{"formula": "BiF3", "sg": "Pnma", "xc": "r2SCAN", "calculated band gap E_g [eV]": 5.31}
{"formula": "NaNiO", "sg": "I4/mmm", "xc": "r2SCAN", "remark": "the magnetic order is undecided", "site magnetic moment (max.) [Bohr magnetons]": 0.85, "J_s [T]": 0.27, "modulus of the electron spin polarization P(E_F) [%]": 100, "energy of the lowest non-ferromagnetic order relative to the ferromagnetic state [meV per magnetic atom]": 0.0}
{"formula": "LiRu2Cl6", "sg": "P-31m", "xc": "r2SCAN", "average volume per atom [Å^3/atom]": 20.2}
{"formula": "LiMnSbTe3", "sg": "Cm", "xc": "r2SCAN+rVV10", "net magnetization [μ_B/atom]": 0.00}
{"formula": "Ba2LaRuO6", "sg": "P1", "xc": "r2SCAN", "average volume per atom [Å^3/atom]": 15.8, "measured": "Ba2LaRuO6 (P-1): volume = 15.59 Å³/atom (diffraction)"}
{"formula": "ordered Ba0.5Ca0.5Be2N2", "sg": "P4/mcc", "xc": "r2SCAN+rVV10", "average volume per atom [Å^3/atom]": 12.0}
{"formula": "PaCCl", "sg": "P4/nmm", "xc": "r2SCAN+rVV10", "ρ [g cm⁻³]": 8.49, "formation energy ΔE_cp relative to the most competing phases [meV atom⁻¹]": 19, "cohesive energy of the solid [eV atom⁻¹]": 6.64}
{"formula": "TiTa2Ru3", "sg": "P-3m1", "xc": "PBE", "formation energy from the elements [eV atom⁻¹]": -0.45}
{"formula": "CsZn2F5", "sg": "P-62m", "xc": "PBE", "net magnetization [μ_B/atom]": 0.00}
{"formula": "HfAl3C3", "sg": "P63/mmc", "xc": "PBE", "formation energy from the elements [eV atom⁻¹]": -0.30}
{"formula": "Tm3SiN", "sg": "Cmcm", "xc": "r2SCAN", "average volume per atom [Å^3/atom]": 19.5}
{"formula": "Ca2MgSi2O7", "sg": "C2/c", "xc": "r2SCAN", "formation energy from the elements [eV atom⁻¹]": -3.16, "measured": "Ca2MgSi2O7 (akermanite, P-421m): formation enthalpy = -3.3387 eV/atom (298 K, calorimetry)"}
{"formula": "NaInF4", "sg": "I41/amd", "case": "compare: structure", "xc": "RPBE", "V_RPBE [Å^3/atom]": 13.32, "formation energy computed using the RPBE functional [eV atom⁻¹]": -2.456}
{"formula": "NpMn2Si2", "sg": "Immm", "xc": "r2SCAN", "energy liberated on incorporation of N2 [eV per molecule]": 3.91, "gravimetric N2 uptake in the first step [%]": 7.2}
{"formula": "YbAuAs", "sg": "P-62m", "xc": "r2SCAN", "average volume per atom [Å^3/atom]": 20.6}
{"formula": "ordered Na0.75Li0.25FeO2", "sg": "P4332", "xc": "r2SCAN", "remark": "the magnetic order is undecided", "site magnetic moment (max.) [Bohr magnetons]": 3.89, "J_s [T]": 0.00, "energy of the lowest non-ferromagnetic order relative to the ferromagnetic state [meV per magnetic atom]": -31}
{"formula": "BaCuF4", "sg": "Cmcm", "xc": "HSE06", "calculated band gap E_g [eV]": 4.38}
{"formula": "CsBa3GeCl3", "sg": "Pmmm", "xc": "HSEsol", "net magnetization [μ_B/atom]": 0.00}
{"formula": "YMgAg", "sg": "P-62m", "xc": "PBE", "average volume per atom [Å^3/atom]": 23.7, "measured": "volume = 23.37 Å³/atom (diffraction)"}
{"formula": "Fe2UO6", "sg": "P-31m", "xc": "r2SCAN+U", "modulus of rigidity (G) [GPa]": 81, "tensile modulus [GPa]": 213}
{"formula": "Pb2SnF6", "sg": "Pm", "xc": "r2SCAN", "average volume per atom [Å^3/atom]": 17.2}
{"formula": "Cu2ZnO4", "sg": "Fd-3m", "xc": "r2SCAN+rVV10", "site magnetic moment (max.) [Bohr magnetons]": 1.04, "J_s [T]": 0.67, "energy of the lowest non-ferromagnetic order relative to the ferromagnetic state [meV per magnetic atom]": 3}
{"formula": "Rb2SrSbI", "sg": "P4/nmm", "xc": "HSE06", "calculated band gap E_g [eV]": 2.04}
{"formula": "SmAu4Tl2", "sg": "I4/mmm", "xc": "r2SCAN", "ρ [g cm⁻³]": 14.49, "DOS at E_F [per eV per atom]": 0.36}